Crystal, Symmetry, System, Functional, Remark, Result, measured
Mo2RuCu, #99, -, DFT-PBEsol, without LO-TO splitting, highest-frequency Γ mode without LO–TO splitting 231 cm⁻¹, -
Cd2Sn2AsP2Sb, #5, -, PET-OMat-S (machine-learned potential), -, atomic volume 29.4 Å3/atom, -
wurtzite CdS, #186, -1% uniaxial strain along [11-20], DFT-PBEsol, -, "strain energy 0.443 meV atom⁻¹; uniaxial stress (+ tensile, − compressive) -0.501 GPa", -
NbCoSi, F-43m, +1.5% uniaxial strain along [111], BEEF-vdW, -, "strain energy 2.527 meV atom⁻¹; uniaxial stress (+ tensile, − compressive) 3.892 GPa", -
SnTeHBr, #160, -, r2SCAN+D3(BJ), -, ρ 5.838 g/cm3; average nearest-neighbor distance 2.602 Å; lattice parameter a 3.578 Å; c lattice constant 25.19 Å; average distance from the Sn site to its 3 nearest neighbors 2.077 Å, -
CTi2, P-3m1, -, TM, -, electronic density of states near the Fermi level (within about 0.4 eV) 0.833 states/eV per atom, -
La2CuPS5, Ima2, -, DFT (r2SCAN), -, min. optical phonon freq. at Γ (imag. as negative) -41.39 cm⁻¹, -
SbB3As4, P-4m2, -, GFN1-xTB (tight binding), -, atomic volume 15.7 Å3/atom, -
AgAlSiO4, #82, -, DFT (r2SCAN), -, min. optical phonon freq. at Γ (imag. as negative) 75.26 cm⁻¹; orientation-averaged phonon thermal conductivity at room temperature 3.773 W/(m K); phonon thermal conductivity κph in the plane normal to c at room temperature 3.906 W/(m K); lattice thermal conductivity parallel to c (300 K) 3.506 W/(m K); average lattice thermal conductivity of the isotopically pure crystal at room temperature 3.780 W/(m K), -
V3Al, #223, -, BEEF-vdW, doubtful, E_form -0.14 eV/atom, -
wurtzite CdSe, -, -1.5% biaxial strain in the (0001) plane, GW (G₀W₀@PBE), -, computed band gap 1.28 eV, unstrained CdSe (P63mc): band gap 1.74 eV (300 K)
Al4SiO8, #12, -, DFT-PBEsol, -, hole effective mass (harmonic mean over directions) 5.436 m0; Voigt–Reuss–Hill shear modulus 109.2 GPa; Young's modulus (Voigt–Reuss–Hill average) 275.1 GPa; polycrystalline Poisson's ratio ν (Hill average) 0.260; polycrystalline longitudinal sound velocity 9.777 km/s; vt (polycrystal) 5.567 km/s, -
D022 TaAl3, -, -1% biaxial strain in the (001) plane, hybrid DFT (HSE06), -, atomic volume 15.4 Å3/atom, "unstrained TaAl3 (I4/mmm): volume 15.75 Å³/atom (293 K, diffraction)"
MgInAlTe4, #82, +1% uniaxial strain along [100], DFT (r2SCAN), -, "strain energy 0.269 meV atom⁻¹; uniaxial stress (+ tensile, − compressive) 0.256 GPa", -
Li4SSe, #123, -, MS2, -, atomic volume 16.4 Å3/atom, -
ScAg2In4, #123, -, optB88-vdW, -, electronic density of states near the Fermi level (within about 0.2 eV) 0.434 states/eV per atom, -